DFT results

FeIn2Si (space group P63/mmc)
functional: HSE06
remark: doubtful: it relaxed to a cell whose proportions differ from the given one's by over 8%
calculated Eg: 0.0 eV

trigonal SrCaAu2Sn2 (space group P-3m1)
functional: HSE06
lowest zone-centre optic mode frequency (negative when imaginary): 33.98 1/cm

rhombohedral Ba2InRh3O8 (space group R3m)
functional: PBEsol
remark: doubtful
electron effective mass: 0.78 m₀

rhombohedral BaCaS2 (space group R-3m), +0.8% biaxial strain parallel to (0001)
functional: LAK
strain energy per atom: 1.013 meV per atom
average in-plane stress (σxx + σyy)/2 (tensile > 0): 0.731 GPa

tetragonal CsCaP (space group P4/nmm)
functional: r2SCAN+D4
atomic volume: 35 Å³ per atom

orthorhombic Sc2In3N5 (space group Imm2)
functional: MACE-MPA-0 (machine-learned potential)
G_VRH: 41.85 GPa
polycrystalline Young's modulus (Hill): 112.0 GPa
Poisson's ratio (Hill): 0.338
longitudinal wave velocity of the polycrystalline aggregate: 5.634 km s⁻¹
S-wave velocity of the polycrystalline material: 2.788 km s⁻¹
ΘD (elastic): 373.2 K

cubic RbTaF3 (space group Pm-3m), under biaxial strain of -2.25% in the (001) plane, other dimensions fixed
functional: r2SCAN+SOC
mean density of states in a window of roughly ±0.2 eV centred on EF: 0.940 states/eV per atom
strain energy per atom: 10.09 meV per atom
average in-plane stress (σxx + σyy)/2 (tensile > 0): -4.938 GPa

CuPt-ordered Ga2PAs, -0.5% biaxial strain parallel to (0001)
functional: TPSSh
calculated lowest direct band-gap energy E_dir: 1.804 eV
expt.: GaP0.5As0.5 (alloy, F-43m): smallest direct gap 2.04 eV (polycrystal, 1e+17 carriers per cm³, 300 K, electroreflectance)

trigonal Zr2WMo3N6 (space group P312)
functional: HSE06
remark: without LO-TO splitting
maximum zone-center phonon frequency (no LO-TO splitting): 614 1/cm

monoclinic Cu2ZnI3Cl (space group Cm)
functional: r²SCAN
atomic volume: 29 Å³ per atom

hexagonal SrAu3Ga2 (space group P6/mmm)
functional: optB86b-vdW
mean density of states in a window of roughly ±0.2 eV centred on EF: 0.447 states/eV per atom

trigonal CaInGeH (space group P3m1)
functional: HSE06
atomic volume: 20 Å³ per atom

tetragonal LaY3O (space group P4/mmm)
functional: MACE-MPA-0 (machine-learned potential)
remark: doubtful: the cell and its end members may not have kept one structure
mixing energy relative to La4O and Y4O in the Pm-3m structure: -25.60 meV per atom

rhombohedral Sn4CdSeTe4 (space group R3m)
functional: r2SCAN+rVV10
formation energy per atom: -0.3 eV/atom

PdZn5 (space group P-62m)
functional: BEEF-vdW
mean density of states in a window of roughly ±0.2 eV centred on EF: 0.260 states/eV per atom

cubic ErCu4Zn (space group F-43m), constrained to the ScCu4Zn lattice
functional: HISS
magnetic moment per atom: 0.5 μB/atom

rhombohedral GeSi8C (space group R3m)
functional: PBEsol
remark: without LO-TO splitting
maximum zone-center phonon frequency (no LO-TO splitting): 721 1/cm

LiAlO2 (space group R-3m)
functional: PBEsol
atomic volume: 10 Å³ per atom
expt.: LiAlO2 (P41212): volume 10.43 Å³/atom (345 K, diffraction)

B2 MnPd (space group Pm-3m)
functional: TM
remark: not the ground state
atomic volume: 15 Å³ per atom
expt.: volume 15.63 Å³/atom (diffraction)

Ti2SnC (space group R3m)
functional: vdW-DF2
atomic volume: 16 Å³ per atom

cubic ZrCu2Zn (space group Fm-3m)
functional: mBEEF
atomic volume: 15 Å³ per atom
expt.: volume 14.75 Å³/atom (diffraction)

orthorhombic FrK4Br5 (space group Immm)
functional: PET-MAD-S 1.6 (machine-learned potential)
remark: without LO-TO splitting
maximum zone-center phonon frequency (no LO-TO splitting): 133 1/cm

tetragonal Ta8Al2SiGe (space group P422)
functional: PBEsol
bulk elastic modulus: 205 GPa

hexagonal Ta2Zr2MoP5 (space group P-6m2)
functional: HSE06
mean density of states in a window of roughly ±0.2 eV centred on EF: 0.510 states/eV per atom